Computed values

BaSrTi2O6 (Fm-3m)
functional: DFT-LDA
volume: 11.9 Å³/atom

TiSiO4 (Pmn2_1)
functional: GGA-PBEsol
ΔE_f: -2.94 eV per atom

GeSn2N4 (P21/m), +1.8% shear strain between [100] and [010]
functional: GGA-PBEsol
remark: doubtful
harmonic mean of the directional hole effective masses: 5.102 mₑ

NaLi5Sb2 (P3m1)
functional: GGA-PBEsol
C33: 58.91 GPa
C44: 14.38 GPa
ν_H: 0.199
polycrystalline P-wave velocity: 4.317 km/s
transverse sound velocity v_t of the polycrystalline aggregate: 2.646 km/s
elastic Debye temperature θ_D: 315.3 K

RbFe2S3 (Cmcm), ε_[100] = -0.8%, uniaxial
functional: MACE-MPA-0 (machine-learned potential)
strain energy E_s: 0.199 meV atom⁻¹
uniaxial stress (+ tensile, − compressive): -0.360 GPa

alpha-WSi2
functional: LDA+SOC
near-Fermi-level density of states (DOS, window half-width ≈ 0.2 eV): 0.094 states/eV per atom

rocksalt PbSe (Fm-3m), +0.8% biaxial strain parallel to (110)
functional: DFT-LDA
volume: 27.3 Å³/atom
experiment: unstrained PbSe (Fm-3m): volume = 28.45 Å³/atom (120 K, diffraction)

HfZr3O8 (Amm2), +3% biaxial (010) strain at constant perpendicular cell length
functional: GGA-PBEsol
mean distance to the closest neighbouring atom: 2.068 Å
smallest first-neighbour distance of zirconium: 2.059 Å
d_max from Zr to its first coordination shell: 2.097 Å

NbGa2 (P6/mmm)
functional: GGA-PBE
near-Fermi-level density of states (DOS, window half-width ≈ 0.2 eV): 0.530 states/eV per atom
⟨v_F⟩: 4.422 10⁵ m/s

Ti2CoCu (P4/mmm)
functional: GGA-PBEsol
near-Fermi-level density of states (DOS, window half-width ≈ 0.2 eV): 1.150 states/eV per atom
⟨v_F⟩: 2.761 10⁵ m/s

PrAu2Cd (Fm-3m), +1.5% biaxial strain in the (001) plane
functional: GGA-PBEsol
remark: not the ground state
volume: 21.5 Å³/atom

PbGeF8 (C2/m)
functional: PBE+D3(BJ)
Hill shear modulus: 27.45 GPa
E_VRH: 65.05 GPa
ν_H: 0.185

CdHgS2 (P3m1)
functional: SevenNet-0 (machine-learned potential)
volume: 26.7 Å³/atom

Ta2MoHg (Fm-3m)
functional: PET-MAD-S 1.6 (machine-learned potential)
remark: without LO-TO splitting
ω_max(Γ): 174 cm⁻¹

RuGe2 (Fm-3m), in the unit cell of RuCu2
functional: PET-OMat-S (machine-learned potential)
remark: without LO-TO splitting
ω_max(Γ): 214 cm⁻¹

AuSn2Bi2 (C222), in the unit cell of AuSn2Sb2
functional: r2SCAN+D3(BJ)
calculated E_gap: 0.00 eV

ScGa3O6 (Cm), +3% biaxial (001) strain at constant perpendicular cell length
functional: GGA-PBEsol
CBM effective mass: 0.29 mₑ

PbSeO4 (C2/c)
functional: GGA-PBE
remark: doubtful
CBM effective mass: 1.13 mₑ

TaNbRe2 (P2/m)
functional: rev-vdW-DF2
near-Fermi-level density of states (DOS, window half-width ≈ 0.2 eV): 0.559 states/eV per atom
⟨v_F⟩: 6.294 10⁵ m/s

Ta6VC7 (Immm)
functional: r2SCAN+rVV10
near-Fermi-level density of states (DOS, window half-width ≈ 0.4 eV): 0.363 states/eV per atom

rutile (TiO2), ε_[001] = +1.2%, uniaxial
functional: GGA-PBE
remark: without LO-TO splitting
ω_max(Γ): 768 cm⁻¹
experiment: unstrained TiO2 (P42/mnm): highest zone-centre phonon = 828 cm⁻¹ (300 K, polarised Raman)

Ga2SeS (P3m1), P3m1 atomic arrangement with 33% mixed pairs
functional: PBE+D3(BJ)
volume: 23.1 Å³/atom

Mn3GaN (Pm-3m)
functional: GGA-PBEsol
density ρ: 8.003 g/cm3
mean distance to the closest neighbouring atom: 2.015 Å
unit cell dimension a: 3.722 Å
average Mn-site bond length (2 nearest neighbors): 1.861 Å
experiment: a = 3.898 Å (perovskite)

Ge13C3 (Cm)
functional: GGA-PBE
near-Fermi-level density of states (DOS, window half-width ≈ 0.4 eV): 0.134 states/eV per atom